Calculated properties

- CoAgAu5 (R3m): PBEsol calculated density 16.91 g/cm^3, mean nearest-neighbour (NN) spacing 2.757 angstrom, lattice parameter a 2.846 angstrom, lattice constant c 48.34 angstrom, mean distance between the gold site and the 12 closest atoms 2.853 angstrom
- Sc8Si (I4/mmm): r2SCAN calculated density 3.144 g/cm^3, mean nearest-neighbour (NN) spacing 3.074 angstrom, lattice parameter a 9.875 angstrom, lattice constant c 4.200 angstrom, mean distance between the scandium site and the 12 closest atoms 3.199 angstrom
- Sc₄ZrCd₅ (P4/mmm, #123): r2SCAN calculated density 6.357 g/cm^3, mean nearest-neighbour (NN) spacing 3.038 angstrom, lattice parameter a 3.508 angstrom, lattice constant c 17.68 angstrom, mean distance between the cadmium site and the 8 closest atoms 3.046 angstrom
- KRuBi₂O₆ (R3, #146): PBEsol calculated density 7.234 g/cm^3, mean nearest-neighbour (NN) spacing 2.083 angstrom, lattice parameter a 5.766 angstrom, lattice constant c 15.64 angstrom, mean distance between the potassium site and the 6 closest atoms 2.713 angstrom
- YHfNi2 (P4/mmm): r2SCAN calculated density 9.163 g/cm^3, mean nearest-neighbour (NN) spacing 2.750 angstrom, lattice parameter a 3.218 angstrom, lattice constant c 6.733 angstrom, mean distance between the nickel site and the 13 closest atoms 2.950 angstrom
- LaYAl₂O₆ (Imm2, #44): PBEsol calculated density 5.990 g/cm^3, mean nearest-neighbour (NN) spacing 1.979 angstrom, lattice parameter a 5.284 angstrom, cell parameter along the b axis 7.464 angstrom, lattice constant c 5.310 angstrom, mean distance between the yttrium site and the 5 closest atoms 2.333 angstrom
- CdCoC₄N₄Se₄ (I-4, #82): PBEsol calculated density 3.274 g/cm^3, mean nearest-neighbour (NN) spacing 1.508 angstrom, lattice parameter a 11.14 angstrom, lattice constant c 4.836 angstrom, mean distance between the cadmium site and the 4 closest atoms 2.655 angstrom
- AgCrTe₂ (Cm, #8): r2SCAN (remark: not the ground state) calculated density 6.572 g/cm^3, mean nearest-neighbour (NN) spacing 2.732 angstrom, lattice parameter a 7.010 angstrom, cell parameter along the b axis 4.081 angstrom, lattice constant c 7.704 angstrom, angle β between the conventional lattice vectors a and c 107.9 deg
- Pd₄Zn₅ (I4/mmm, #139): r2SCAN calculated density 9.708 g/cm^3, mean nearest-neighbour (NN) spacing 2.681 angstrom, lattice parameter a 8.298 angstrom, lattice constant c 3.739 angstrom, mean distance between the palladium site and the 12 closest atoms 2.717 angstrom
- Fe₆NiPtN₂ (P4/mmm, #123), P4/mmm-ordered, unlike-pair fraction 67%: r2SCAN calculated density 9.221 g/cm^3, mean nearest-neighbour (NN) spacing 2.063 angstrom
- Cr₂CuN (Pmmn, #59): PBEsol calculated density 7.610 g/cm^3, mean nearest-neighbour (NN) spacing 2.041 angstrom, lattice parameter a 2.653 angstrom, cell parameter along the b axis 3.811 angstrom, lattice constant c 7.837 angstrom, mean distance between the copper site and the 12 closest atoms 2.615 angstrom
- LiScPdNi (F-43m, #216): PBEsol calculated density 6.265 g/cm^3, mean nearest-neighbour (NN) spacing 2.653 angstrom, lattice parameter a 6.128 angstrom, mean distance between the lithium site and the 8 closest atoms 2.653 angstrom
- MnIr₄Ge₆ (I-42m, #121): r2SCAN (remark: not the ground state) calculated density 11.03 g/cm^3, mean nearest-neighbour (NN) spacing 2.451 angstrom, lattice parameter a 6.475 angstrom, lattice constant c 9.044 angstrom, mean distance between the iridium site and the 9 closest atoms 2.628 angstrom
- Ta2WVSe8 (P3m1): r²SCAN+rVV10 calculated density 7.873 g/cm^3, mean nearest-neighbour (NN) spacing 2.557 angstrom, lattice parameter a 3.393 angstrom, lattice constant c 25.98 angstrom, mean distance between the selenium site and the 3 closest atoms 2.557 angstrom
- Pd₂Pb₃ (P6₃/mmc, #194): PBEsol calculated density 11.80 g/cm^3, mean nearest-neighbour (NN) spacing 2.804 angstrom, lattice parameter a 4.508 angstrom, lattice constant c 13.34 angstrom, avg. 1NN shell distance (Pb site) 2.982 angstrom
- CaCoZn₃ (Pm-3m, #221): PBEsol calculated density 5.271 g/cm^3, mean nearest-neighbour (NN) spacing 2.453 angstrom, lattice parameter a 4.530 angstrom, mean distance between the calcium site and the 12 closest atoms 3.203 angstrom
- CdIr₂Ga₂ (P4/mbm, #127): r2SCAN calculated density 13.68 g/cm^3, mean nearest-neighbour (NN) spacing 2.620 angstrom, lattice parameter a 7.336 angstrom, lattice constant c 2.871 angstrom, mean distance between the cadmium site and the 14 closest atoms 3.003 angstrom
- CeBiTe (P4/nmm, #129): PBEsol calculated density 8.891 g/cm^3, mean nearest-neighbour (NN) spacing 3.178 angstrom, lattice parameter a 4.413 angstrom, lattice constant c 9.142 angstrom, mean distance between the cerium site and the 9 closest atoms 3.297 angstrom; vs experiment: a = 4.459, c = 9.472 Å (single crystal, 298 K, single-crystal X-ray diffraction)
- Mg₂Pd₆B (Fm-3m, #225), uniaxially strained by +1.5% along [110]: r2SCAN calculated density 8.809 g/cm^3, mean nearest-neighbour (NN) spacing 2.241 angstrom, smallest first-neighbour distance of magnesium 2.845 angstrom, maximum first-shell bond length around magnesium 2.893 angstrom, average transverse strain -0.490 %
- Hf₂NbSe₆ (C2/m, #12): rev-vdW-DF2 calculated density 7.020 g/cm^3, mean nearest-neighbour (NN) spacing 2.640 angstrom, lattice parameter a 16.48 angstrom, cell parameter along the b axis 3.636 angstrom, lattice constant c 7.617 angstrom, angle β between the conventional lattice vectors a and c 106.8 deg
- Pt₃FePdNi₃ (P4mm, #99): PBEsol calculated density 14.84 g/cm^3, mean nearest-neighbour (NN) spacing 2.568 angstrom, lattice parameter a 2.673 angstrom, lattice constant c 14.46 angstrom, mean distance between the platinum site and the 12 closest atoms 2.652 angstrom
- LaScPd2InGa (P21/m): r2SCAN calculated density 7.540 g/cm^3, mean nearest-neighbour (NN) spacing 2.739 angstrom, lattice parameter a 7.070 angstrom, cell parameter along the b axis 4.508 angstrom, lattice constant c 8.045 angstrom, angle β between the conventional lattice vectors a and c 93.33 deg
- CuAlSeS (P-4, #81): r2SCAN calculated density 4.203 g/cm^3, mean nearest-neighbour (NN) spacing 2.324 angstrom, lattice parameter a 5.444 angstrom, lattice constant c 10.75 angstrom, mean distance between the aluminum site and the 4 closest atoms 2.331 angstrom
- Ca₃Ta₂O₃Te₄ (P6₃, #173): PBEsol calculated density 6.433 g/cm^3, mean nearest-neighbour (NN) spacing 2.367 angstrom, lattice parameter a 10.16 angstrom, lattice constant c 6.013 angstrom, avg. 1NN shell distance (Te site) 2.819 angstrom